DFT results

SG4 predicts that Ta3Mo5 (P4/mmm, tetragonal) has a calculated band gap of 0.0 eV.
AM05 gives kotulskite (PdTe) (P6_3/mmc, hexagonal) a density of states within about 0.2 eV of the Fermi level of 0.514 states/eV per atom and a mean Fermi velocity of 5.839 10⁵ m/s.
PBEsol predicts that Au2Cu7Sn3 (P3m1, trigonal) has a formation energy of 0.0 eV per atom.
r2SCAN predicts that TaC (P63/mmc) (started as NiAs type) has a bulk modulus of 309 GPa. Measurements on TaC (Fm-3m) find a bulk modulus of 330 GPa.
HSE12 gives ScSbS (P4/nmm, tetragonal) (under uniaxial strain of +3% in the [001] direction) a density of states within about 0.2 eV of the Fermi level of 0.049 states/eV per atom.
HSE12s gives alpha-WC (under uniaxial strain of +1.5% in the [11-20] direction) a volume of 10 Å³ per atom. Experimentally, unstrained WC (P-6m2) has a volume of 10.32 Å³/atom (diffraction).
PET-OMAD-S (machine-learned potential) gives HfZr2Mg3 (I4/mmm, tetragonal) ((110) in-plane biaxial strain of -3%, no out-of-plane cell relaxation) an energy relative to the unstrained cell of 18.83 meV/atom and a mean in-plane stress, positive in tension of -5.154 GPa.
PBEsol predicts that HfTiAg10 (I4/mmm) (-1% uniaxial strain along [001]) has a volume of 17 Å³ per atom.
HSE06 predicts that CuV3O8 (C2/m, monoclinic) ((010) in-plane biaxial strain of +1%, no out-of-plane cell relaxation) (remark: doubtful: the result may have an error that comes from the set-up or the analysis) has a magnetic moment of 0.0 μB per atom.
optB88-vdW predicts that Sr2Fe2CP2 (C2/m) has a density of states within about 0.2 eV of the Fermi level of 0.573 states/eV per atom.
r2SCAN gives URh2Ge2 (P4/nmm) (remark: not the ground state; doubtful) a volume of 18 Å³ per atom.
r2SCAN gives Pt3Ni3Zn2 (Pmmm, orthorhombic) a formation energy of -0.3 eV per atom.
PET-OMat-S (machine-learned potential) predicts that Co4ZnGa3 (R-3m, rhombohedral) has a formation energy of -0.2 eV per atom.
HSE06 gives orthorhombic perovskite SrZrO3 (Pnma, orthorhombic) ((100) in-plane biaxial strain of +3%, no out-of-plane cell relaxation) an electron effective mass of 0.63 electron masses.
PBEsol predicts that TiMn2Fe5 (I4/mmm, tetragonal) (at p = 5 GPa) (remark: doubtful) has a magnetic moment of 0.5 μB per atom.
r2SCAN predicts that CoAl2SeO8 (Cmmm, orthorhombic) has a formation energy of -1.9 eV per atom.
PBE0 gives Sn4S6SeTe (R3m, rhombohedral) (strained +3.6% in shear between [11-20] and [0001]) a calculated smallest direct gap of 1.647 eV.
r2SCAN gives CaCoRuGe2 (F222, orthorhombic) (F222-type ordering) a formation energy of -0.5 eV per atom.
AM05 gives NiGeO3 (R32, rhombohedral) a largest spin moment on one atom of 1.534 μB.
SCAN+rVV10 gives Al8Ge (I4/mmm, tetragonal) a density of states within about 0.2 eV of the Fermi level of 0.390 states/eV per atom.
r2SCAN predicts that Li2CdGeS3Se (Cm, monoclinic) has an electron effective mass of 0.25 electron masses.
SCAN+rVV10 gives MoVTe4 (P-3m1, trigonal) ((0001) in-plane biaxial strain of +2%, no out-of-plane cell relaxation) a density of states within about 0.4 eV of the Fermi level of 0.225 states/eV per atom, a spin polarisation near the Fermi level of 44.02 % and a largest spin moment on one atom of 1.388 μB.
PBEsol gives PdNi2Si4 (R-3m, rhombohedral) a density of states within about 0.2 eV of the Fermi level of 0.281 states/eV per atom.
HSE06 predicts that YCuGe (P-6m2, hexagonal) has a density of states within about 0.2 eV of the Fermi level of 0.416 states/eV per atom and a mean Fermi velocity of 6.372 10⁵ m/s.